Calculated properties

When Cu2InGaS4 (space group I-4) is calculated with PBEsol, the ρ is 4.681 g/cm3, the mean nearest-neighbour (NN) spacing is 2.303 Å, the unit-cell parameter a is 5.378 Å, the unit-cell parameter c is 10.79 Å and the mean distance between the sulfur site and the 4 closest atoms is 2.334 Å.

When Cr2WMoN4 (space group P3m1) (P3m1 order with 14% unlike pairs) is calculated with PBE, the ρ is 9.940 g/cm3, the mean nearest-neighbour (NN) spacing is 2.083 Å, the unit-cell parameter a is 2.783 Å and the unit-cell parameter c is 21.91 Å.

When Ti2CS (space group P6_3/mmc) is calculated with r2SCAN, the ρ is 4.644 g/cm3, the mean nearest-neighbour (NN) spacing is 2.247 Å, the unit-cell parameter a is 3.206 Å, the unit-cell parameter c is 11.23 Å and the mean distance between the titanium site and the 3 closest atoms is 2.159 Å. Measurements on it find a density of 4.6 g/cm³ (polycrystal, spark plasma sintered) and a = 3.21, c = 11.22 Å (MAX phase).

When LiGaAs2O7 (space group C2) is calculated with PBEsol, the ρ is 4.473 g/cm3, the mean nearest-neighbour (NN) spacing is 1.749 Å, the unit-cell parameter a is 6.634 Å, the b lattice parameter is 8.240 Å, the unit-cell parameter c is 4.736 Å and the angle between the a and c axes of the conventional cell is 103.9 deg. Experiment gives LiGaAs2O7 (C2) a = 6.638, b = 8.181, c = 4.696 Å (single crystal, 293 K, single-crystal X-ray diffraction, on the paper's own axes). Experiment gives LiGaAs2O7 (monoclinic) a density of 4.543 g/cm³ (X-ray density from lattice parameters).

We ran PBE on Co2Si-type Ni2Ge and found that its ρ is 8.783 g/cm3, its mean nearest-neighbour (NN) spacing is 2.390 Å, its unit-cell parameter a is 5.156 Å, its b lattice parameter is 3.830 Å, its unit-cell parameter c is 7.277 Å and its mean distance between the nickel site and the 13 closest atoms is 2.624 Å.

We ran PBE on 3C-SiC (uniaxially strained by +3% along [110]) and found that its ρ is 3.106 g/cm3, its mean nearest-neighbour (NN) spacing is 1.898 Å, its shortest bond length from C to its first coordination sphere is 1.898 Å, its longest C bond length in the first coordination shell is 1.922 Å and its mean ε_trans is -0.446 %. Experiment gives unstrained SiC (cubic, F-43m) a density of 3.2 g/cm³ (298 K).

We ran PBEsol on TaSbO5 (space group Amm2) and found that its ρ is 6.574 g/cm3, its mean nearest-neighbour (NN) spacing is 1.929 Å, its unit-cell parameter a is 3.841 Å, its b lattice parameter is 3.862 Å, its unit-cell parameter c is 13.03 Å and its mean distance between the antimony site and the 6 closest atoms is 1.983 Å.

When NiPt (space group R-3m) is calculated with PBEsol, the ρ is 16.18 g/cm3, the mean nearest-neighbour (NN) spacing is 2.605 Å, the unit-cell parameter a is 2.678 Å, the unit-cell parameter c is 12.58 Å and the mean distance between the platinum site and the 12 closest atoms is 2.642 Å.

We ran LDA on RbVCrO6 (space group Imma) and found that its ρ is 4.160 g/cm3, its mean nearest-neighbour (NN) spacing is 1.928 Å, its unit-cell parameter a is 6.798 Å, its b lattice parameter is 6.890 Å, its unit-cell parameter c is 9.694 Å and its mean distance between the chromium site and the 6 closest atoms is 1.784 Å.

When Al4PSb3 (space group Cmmm) is calculated with r2SCAN, the ρ is 5.146 g/cm3, the mean nearest-neighbour (NN) spacing is 2.788 Å, the unit-cell parameter a is 7.021 Å, the b lattice parameter is 14.24 Å, the unit-cell parameter c is 3.253 Å and the mean distance between the phosphorus site and the 8 closest atoms is 2.619 Å.

We ran r²SCAN+D3(BJ) on BiS2 (space group P6_3/mmc) and found that its ρ is 6.282 g/cm3, its mean nearest-neighbour (NN) spacing is 2.796 Å, its unit-cell parameter a is 3.864 Å, its unit-cell parameter c is 11.17 Å and its min. NN distance for Bi is 2.796 Å.

We ran PBEsol on Nd2Ti2O5Se (space group P4/mmm) and found that its ρ is 6.529 g/cm3, its mean nearest-neighbour (NN) spacing is 2.156 Å, its unit-cell parameter a is 3.937 Å, its unit-cell parameter c is 8.911 Å and its average Nd-site bond length (first coordination sphere) is 2.744 Å.

We ran PBEsol on ordered AlP0.5Sb0.5 (space group P-4m2) and found that its ρ is 3.511 g/cm3, its mean nearest-neighbour (NN) spacing is 2.470 Å, its unit-cell parameter a is 4.103 Å, its unit-cell parameter c is 5.808 Å and its mean distance between the aluminum site and the 4 closest atoms is 2.517 Å.

When MgGa2SiO6 (space group P-6m2) is calculated with PBE, the ρ is 4.575 g/cm3, the mean nearest-neighbour (NN) spacing is 1.837 Å, the unit-cell parameter a is 3.190 Å and the mean distance between the gallium site and the 3 closest atoms is 1.949 Å.

When Zr5Si3 (space group I4/mcm) is calculated with PBE, the ρ is 5.854 g/cm3, the mean nearest-neighbour (NN) spacing is 2.715 Å, the unit-cell parameter a is 7.005 Å, the unit-cell parameter c is 12.50 Å and the average Zr-site bond length (first coordination sphere) is 3.046 Å. Experimentally, Zr5Si3 (P63/mcm) has a density of 5.99 g/cm³.

When hexagonal-diamond Ge is calculated with PBEsol, the ρ is 5.251 g/cm3, the mean nearest-neighbour (NN) spacing is 2.458 Å, the unit-cell parameter a is 4.007 Å, the unit-cell parameter c is 6.606 Å and the mean distance between the germanium site and the 4 closest atoms is 2.462 Å. When Ge (P63/mmc) is measured, a = 3.986, c = 6.577 Å (nanostructure, synchrotron X-ray diffraction). When Ge (diamond, Fd-3m) is measured, the density is 5.32 g/cm³ (298 K).

We ran PBE+D3(BJ) on ordered NbS1.5Te0.5 (space group Imm2) and found that its ρ is 5.502 g/cm3, its mean nearest-neighbour (NN) spacing is 2.511 Å, its unit-cell parameter a is 3.320 Å, its b lattice parameter is 25.54 Å, its unit-cell parameter c is 5.832 Å and its mean distance between the niobium site and the 6 closest atoms is 2.550 Å.

When 4H-SnS2 is calculated with PBE+D3(BJ), the ρ is 4.498 g/cm3, the mean nearest-neighbour (NN) spacing is 2.579 Å, the unit-cell parameter a is 3.663 Å, the unit-cell parameter c is 11.62 Å and the min. NN distance for Sn is 2.579 Å. Experimentally, it has a = 3.645 Å (4H). Experimentally, SnS2 (berndtite, P-3m1) has a density of 4.5 g/cm³ (synthetic).

When BN (space group F-43m) is calculated with PBE, the ρ is 3.459 g/cm3, the mean nearest-neighbour (NN) spacing is 1.570 Å, the unit-cell parameter a is 3.626 Å and the mean distance between the boron site and the 4 closest atoms is 1.570 Å. In experiments on BN (F-43m), the density is 3480 kg/m³ (cubic (β)) and a = 3.616 Å (cubic, 300 K).

When KZn4BiO3 (space group P-6m2) is calculated with PBE, the ρ is 5.301 g/cm3, the mean nearest-neighbour (NN) spacing is 2.169 Å, the unit-cell parameter a is 6.547 Å, the unit-cell parameter c is 4.705 Å and the mean distance between the bismuth site and the 6 closest atoms is 2.912 Å.

When LaCo2C2 (space group I4/mmm) is calculated with PBEsol, the ρ is 7.850 g/cm3, the mean nearest-neighbour (NN) spacing is 2.131 Å, the unit-cell parameter a is 3.344 Å, the unit-cell parameter c is 10.62 Å and the mean distance between the carbon site and the 4 closest atoms is 1.939 Å.

When ReSTe (space group P3m1) is calculated with PBE+D3(BJ), the ρ is 9.520 g/cm3, the mean nearest-neighbour (NN) spacing is 2.527 Å, the unit-cell parameter a is 3.278 Å, the unit-cell parameter c is 25.94 Å and the mean distance between the rhenium site and the 6 closest atoms is 2.562 Å.

When HfWSi2 (space group P4/mmm) is calculated with PBE, the ρ is 10.91 g/cm3, the mean nearest-neighbour (NN) spacing is 2.680 Å, the unit-cell parameter a is 3.141 Å, the unit-cell parameter c is 6.454 Å and the mean distance between the tungsten site and the 12 closest atoms is 2.785 Å.

We ran PBEsol on W3SnC (space group Pm-3m) and found that its ρ is 15.43 g/cm3, its mean nearest-neighbour (NN) spacing is 2.267 Å, its unit-cell parameter a is 4.187 Å and its mean distance between the tungsten site and the 2 closest atoms is 2.094 Å.

When BiFeO3 (space group Pm-3m) is calculated with PBEsol, the ρ is 9.452 g/cm3, the mean nearest-neighbour (NN) spacing is 2.058 Å, the unit-cell parameter a is 3.802 Å and the mean distance between the iron site and the 6 closest atoms is 1.901 Å. As measured, BiFeO3 (R3c) has a density of 8.31 g/cm³ (polycrystal, pycnometer).

We ran PBE on CuAlCr4S8 (space group F-43m) and found that its ρ is 3.731 g/cm3, its mean nearest-neighbour (NN) spacing is 2.320 Å, its unit-cell parameter a is 9.960 Å and its mean distance between the aluminum site and the 4 closest atoms is 2.295 Å. Experiment gives it a = 9.941 Å (300 K, synchrotron powder XRD).

We ran PBE on HfSnO4 (space group P-4m2) and found that its ρ is 8.591 g/cm3, its mean nearest-neighbour (NN) spacing is 2.050 Å, its unit-cell parameter a is 3.594 Å, its unit-cell parameter c is 5.404 Å and its mean distance between the tin site and the 4 closest atoms is 2.061 Å.

We ran PBE on SnTiO2 (space group P-6) and found that its ρ is 5.625 g/cm3, its mean nearest-neighbour (NN) spacing is 2.118 Å, its unit-cell parameter a is 5.963 Å, its unit-cell parameter c is 5.710 Å and its average Sn-site bond length (first coordination sphere) is 2.724 Å.

When AuPdSn2 (space group P-3m1) is calculated with PBE, the ρ is 10.18 g/cm3, the mean nearest-neighbour (NN) spacing is 2.801 Å, the unit-cell parameter a is 4.222 Å, the unit-cell parameter c is 5.716 Å and the mean distance between the palladium site and the 8 closest atoms is 2.801 Å.

We ran PBE on HfTiO4 (space group F-43m) and found that its ρ is 2.929 g/cm3, its mean nearest-neighbour (NN) spacing is 1.841 Å, its unit-cell parameter a is 8.700 Å and its mean distance between the titanium site and the 4 closest atoms is 1.820 Å. As measured, HfTiO4 (Pbcn) has a density of 7.21 g/cm³.

When MnSe (space group I-4m2) is calculated with PBE, the ρ is 4.543 g/cm3, the mean nearest-neighbour (NN) spacing is 2.515 Å, the unit-cell parameter a is 4.142 Å, the unit-cell parameter c is 5.704 Å and the mean distance between the selenium site and the 4 closest atoms is 2.515 Å. As measured, MnSe (Fm-3m) has a density of 5.55 g/cm³ (288 K).

When SrBi2TiO6 (space group P4/mmm) is calculated with r2SCAN, the ρ is 6.823 g/cm3, the mean nearest-neighbour (NN) spacing is 2.311 Å, the unit-cell parameter a is 4.293 Å, the unit-cell parameter c is 8.577 Å and the mean distance between the bismuth site and the 6 closest atoms is 2.146 Å.